DFT results

PW91 run on MoRu₂Al in Fm-3m finished: mean atomic volume = 14.4 Å³ per atom
DFT-PBE run on TiSSe, sheet, on the lattice of SnSSe finished: IP = 5.94 eV
PW91 run on PbSnBi2 in P3m1 (remark: doubtful) finished: mean carrier speed at the Fermi energy = 5.678 10⁵ m/s
MACE-MPA-0 (machine-learned potential) run on Ga₂In₂PSb₃ in R3m finished: bulk modulus = 46 GPa
PET-MAD-S 1.6 (machine-learned potential) run on In₄AsN₃ in P-43m finished: bulk modulus = 106 GPa
PBE+D3(BJ) run on Sb₂Te₃ in R-3m, at 1.5 GPa finished: cell length a = 4.224 Å, cell length c = 29.35 Å, calculated density = 6.878 g cm⁻³, mean distance to the closest neighbouring atom = 3.010 Å, shortest Te nearest-neighbour distance = 2.983 Å, longest center-to-vertex distance in the Te coordination polyhedron = 3.118 Å [experiment: Sb2Te3 (R-3m) at ambient pressure: density = 6.5 g/cm³ (300 K); Sb2Te3 (tellurantimony, tellurobismuthite type, R-3m) at ambient pressure: a = 4.25, c = 30.4 Å]
DFT-PBEsol run on NaAsF₆ in Fm-3m finished: lowest zone-center optical phonon frequency (negative if imaginary) = -33.28 1/cm, average ε_∞ = 1.745, n_avg (long-wavelength limit, mean over directions) = 1.321, birefringence (n_e − n_o) = 0.000
DFT-PBEsol run on MoNbTe₄, sheet, on the lattice of MoReTe4 finished: mean distance to the closest neighbouring atom = 2.727 Å, out-of-plane distance between the outermost atoms = 3.826 Å, average Nb-site bond length (8 nearest neighbors) = 2.905 Å
DFT-PBEsol run on In2BSb3 in P-3m1, +2% biaxial strain in the (11-20) plane (remark: doubtful) finished: E(ε) − E(0) = 5.534 meV per atom
GFN1-xTB (tight binding) run on CoNiSi₄ in P4/mmm finished: mean atomic volume = 14.2 Å³ per atom
DFT-PBE run on MgSnTa2O8 in Amm2, +1% biaxial strain in the (010) plane, other dimensions held finished: electron band mass = 1.07 m_0
SevenNet-0 (machine-learned potential) run on Pb3Zr2S7 in I4/mmm finished: mean atomic volume = 25.3 Å³ per atom
hybrid DFT (HSE06) run on AgCuS in Cmcm (remark: doubtful: the step to a band edge, which was taken from another method's bands, may not hold here) finished: calculated minimum direct band gap = 1.021 eV [experiment: AgCuS (room-temperature orthorhombic (beta), Cmc21): band gap = 1.25 eV (powder, 300 K, diffuse reflectance)]
SevenNet-l3i5 (machine-learned potential) run on BiRuSc₂O₆ in R3 finished: bulk modulus = 142 GPa
DFT-PBEsol run on ZrGeO₄ in P-4m2 finished: electron band mass = 0.26 m_0
HSE06@PBE run on LuTa₃O₉ in P2₁/m, -2.25% biaxial strain in the (100) plane finished: calculated energy band gap = 5.49 eV
DFT-PBEsol run on GeCSe₄ in C2/m (remark: doubtful) finished: cell length c = 8.681 Å
DFT-PBE run on HfSiC₂ in P6₃mc finished: calculated minimum direct band gap = 1.080 eV
DFT-PBE run on Pb₂FeTaO₆ in Pmm2, -2% biaxial strain in the (010) plane (remark: not the ground state) finished: mean atomic volume = 13.1 Å³ per atom
DFT-PBEsol run on MnCoNi2 in Pmmm, -2.4% uniaxial strain along [100] finished: cell length a = 2.402 Å, lattice constant b = 3.552 Å, cell length c = 4.931 Å, calculated density = 9.128 g cm⁻³, mean distance to the closest neighbouring atom = 2.402 Å, shortest Ni nearest-neighbour distance = 2.402 Å
DFT-PBEsol run on rock-salt MgS, -1% biaxial strain in the (001) plane finished: static dielectric constant = 14.2 [experiment: unstrained MgS (rock salt, Fm-3m): static permittivity = 11]
DFT-PBEsol run on alpha-PbO2-type SnO2 in Pbcn finished: mean atomic volume = 11.9 Å³ per atom [experiment: SnO2 (P42/mnm): volume = 11.91 Å³/atom (diffraction)]
DFT-PBE run on AlIn₅NAs₅ in Pm (remark: doubtful: it includes the strain energy of another functional's geometry) finished: ΔH_f = -0.11 eV/atom
DFT-PBEsol run on PdSeO₃, sheet finished: cell length a = 3.906 Å, lattice constant b = 6.448 Å, mean distance to the closest neighbouring atom = 1.788 Å, out-of-plane distance between the outermost atoms = 3.952 Å, shortest Pd nearest-neighbour distance = 2.008 Å, longest center-to-vertex distance in the Pd coordination polyhedron = 2.015 Å